When Sr<sub>3</sub>Se<sub>2</sub>S (space group P-3m1) is calculated with r2SCAN+rVV10, the calculated band gap is 2.61 eV. We ran r2SCAN+U on Na3FeO3 (space group P21/c) and found that its calculated band gap is 2.80 eV. We ran r2SCAN on CaGa<sub>2</sub>S<sub>4</sub> (calcium gallium sulfide) (space group Cccm) and found that its calculated band gap is 3.06 eV. Experiment gives CaGa2S4 (orthorhombic, Fddd) a band gap of 4.2 eV. We ran r2SCAN+rVV10 on PtSe<sub>2</sub> (platinum(IV) selenide) (space group R-3m) and found that its calculated band gap is 0.47 eV. In experiments on PtSe2 (1T, P-3m1), the band gap is 0.62 eV (film, bilayer, scanning tunneling spectroscopy). We ran r2SCAN on Ba<sub>2</sub>IrO<sub>4</sub> (space group I4/mmm) and found that its calculated band gap is 0.00 eV. Experimentally, Ba2IrO4 (I4/mmm) has a band gap of 0.11 eV (film, 295 K, optical absorption edge). We ran r2SCAN on Sr<sub>5</sub>V<sub>3</sub>O<sub>13</sub> (space group P6<sub>3</sub>/m) and found that its calculated band gap is 1.93 eV. We ran r2SCAN on Cu2GeS3 (space group Cmc21) and found that its calculated band gap is 0.70 eV. Measurements on Cu2GeS3 (Cc) find a band gap of 1.65 eV (powder, 295 K, quantum-efficiency edge). We ran r2SCAN+rVV10 on ordered GeTe<sub>0.75</sub>S<sub>0.25</sub> (space group P2/c) and found that its calculated band gap is 0.40 eV.